Calculated properties

## antifluorite Rb2Se (Fm-3m), at 0.5 GPa
PET-OMat-S (machine-learned potential) results
atomic volume: 43.2 Å³/atom
measured: Rb2Se (Fm-3m) at ambient pressure: volume 42.97 Å³/atom (diffraction)

## clausthalite (lead(II) selenide), +2.25% (001) biaxial strain
r2SCAN meta-GGA results
atomic volume: 30.6 Å³/atom
measured: unstrained PbSe (Fm-3m): volume 28.71 Å³/atom (diffraction)

## NaZnAs (P4/nmm)
DFT (PBEsol) results
atomic volume: 20.0 Å³/atom

## hexagonal rhenium diboride (P63/mmc)
DFT (PBEsol) results
atomic volume: 9.0 Å³/atom
measured: volume 9.08 Å³/atom (diffraction)

## Mg4PbGe (P4/mmm)
TPSS results
atomic volume: 24.1 Å³/atom

## zinc(II) oxide, +2.25% (0001) biaxial strain
DFT (PBE) results
atomic volume: 12.7 Å³/atom
measured: unstrained ZnO (P63mc): volume 11.90 Å³/atom (298 K, diffraction)

## VZr2CN2 (I4mm)
DFT (PBEsol) results
atomic volume: 11.2 Å³/atom

## Pt2GeSi (P4/mmm)
PET-OMat-S (machine-learned potential) results
atomic volume: 15.8 Å³/atom

## LaCu2 (P6/mmm)
DFT-LDA results
atomic volume: 19.1 Å³/atom
measured: volume 20.81 Å³/atom (diffraction)

## alpha-quartz silicon dioxide, -2.4% (0001) biaxial strain
PET-OMAD-S (machine-learned potential) results
atomic volume: 12.3 Å³/atom
measured: unstrained SiO2 (P3221): volume 13.03 Å³/atom (diffraction)

## ReSi (P213)
DFT (PBEsol) results
atomic volume: 13.5 Å³/atom
measured: volume 13.61 Å³/atom (diffraction)

## LaPt5 (P6/mmm)
r2SCAN meta-GGA results
atomic volume: 18.7 Å³/atom
measured: volume 18.42 Å³/atom (diffraction)

## Ca2PI (R-3m), -0.8% biaxial strain in the (11-20) plane
DFT (PBEsol) results
atomic volume: 28.3 Å³/atom
measured: unstrained Ca2PI (R-3m): volume 29.75 Å³/atom (diffraction)

## chalcopyrite cadmium tin diarsenide (I-42d)
DFT (PBE) results
atomic volume: 29.4 Å³/atom

## fluorite cadmium(II) fluoride (Fm-3m), +0.8% (001) biaxial strain
PET-OMat-S (machine-learned potential) results
atomic volume: 13.9 Å³/atom
measured: unstrained CdF2 (Fm-3m): volume 13.03 Å³/atom (diffraction)

## zinc-blende CdTe (F-43m), at 1 GPa
SevenNet-0 (machine-learned potential) results
atomic volume: 35.5 Å³/atom
measured: CdTe (F-43m) at ambient pressure: volume 34.01 Å³/atom (diffraction)